DFT results

Calculations on C7H8S (P2_1) (at 6 GPa) with r2SCAN+D3(BJ) yield a computed direct band gap of 3.544 eV. With GW (G0W0@PBEsol), we obtain for Co8P8Te5Se3 (P1) a computed direct band gap of 0.928 eV. With DD-r2SCANH, we obtain for beta-cristobalite SiO2 (I-42d) (+1.2% biaxial strain in the (100) plane) a computed direct band gap of 10.47 eV. Experiment gives unstrained SiO2 (P42/mnm) an optical gap of 8.75 eV (single crystal, 290 K, optical absorption threshold). Calculations on C2ClNO (P-1) (at 1 GPa) with r2SCAN+D3(BJ) yield a computed direct band gap of 3.441 eV. Calculations on Ga2S3 (I41md) (+2% uniaxial strain along [001]) with hybrid DFT (HSE06) yield a computed direct band gap of 3.617 eV, a strain energy of 1.442 meV per atom and an axial stress under uniaxial loading (tensile positive) of 1.026 GPa. Measurements on unstrained Ga2S3 (Cc) find a band gap of 3.4 eV. Calculations on Tl2PbMo2O8 (R-3m) with DFT (r2SCAN) yield a computed direct band gap of 3.578 eV. With DFT-PBEsol, we obtain for Rb3CoH6 (Fm-3m) (-1.2% biaxial strain in the (111) plane) a computed direct band gap of 1.935 eV. Calculations on Ag3SO4F (P-43m) (-3.6% biaxial strain in the (001) plane) with HLE17 yield a computed direct band gap of 3.606 eV. With GW (G0W0@r2SCAN), we obtain for Ga3Al2P4Sb (Imm2) (+1.5% biaxial strain in the (001) plane) a computed direct band gap of 1.626 eV. Calculations on Y3ScO6 (R-3) (+1.5% biaxial strain in the (10-10) plane) with hybrid DFT (HSE06) yield a computed direct band gap of 6.053 eV, a strain energy of 5.042 meV per atom and an average in-plane stress (tensile positive) of 3.976 GPa. Calculations on LiGaC (P6_3/mmc) with DFT-PBEsol yield a computed direct band gap of 1.707 eV. With HLE16, we obtain for Ba2Cu2Cd2Te5 (P1) a computed direct band gap of 1.734 eV. Calculations on InB2NAsP (Pm) with hybrid DFT (HSE06) yield a computed direct band gap of 0.948 eV and a median optical transition energy E_med of 6.174 eV. Calculations on Pb3ZrTiSnO9 (Cm) with hybrid DFT (HSE06) yield a computed direct band gap of 4.042 eV. With DSH, we obtain for HAlSO5 (C2/c) a computed direct band gap of 10.90 eV. Calculations on Sr2ScNbO6 (Fm-3m) with DD-PBE0 yield a computed direct band gap of 4.628 eV. With hybrid DFT (HSE06), we obtain for BaAgPS4 (I-4) a computed direct band gap of 3.651 eV and a median optical transition energy E_med of 7.487 eV. Calculations on HfW2O8 (P-3m1) with DFT (LDA) yield a computed direct band gap of 3.572 eV. With B3PW91, we obtain for PbZnSSe (P63mc) a computed direct band gap of 2.703 eV. With DD-r2SCANH, we obtain for Sn2LaTaO6 (R-3) a computed direct band gap of 4.208 eV. Calculations on C13H9NSe (P2_12_12_1) (at 1 GPa) with HISS yield a computed direct band gap of 3.376 eV. With hybrid DFT (HSE06), we obtain for Si2H7NS (Cc) (-0.75% biaxial strain in the (001) plane) (remark: doubtful: the cells may differ in a second way, such as a distortion that only some of them made, so their differences needn't come from the stated change) a computed direct band gap of 4.091 eV and a directional harmonic mean hole mass ⟨1/m_h*⟩⁻¹ of 1.412 m₀. Calculations on CCl3F (Pnma) with HSE06+D3(BJ) yield a computed direct band gap of 6.535 eV. Calculations on scheelite-type ScVO4 with DD-RSH-CAM yield a computed direct band gap of 4.884 eV. In the lab, ScVO4 (I41/amd) shows an optical gap of 3.49 eV (77 K, lowest band of the luminescence excitation spectrum).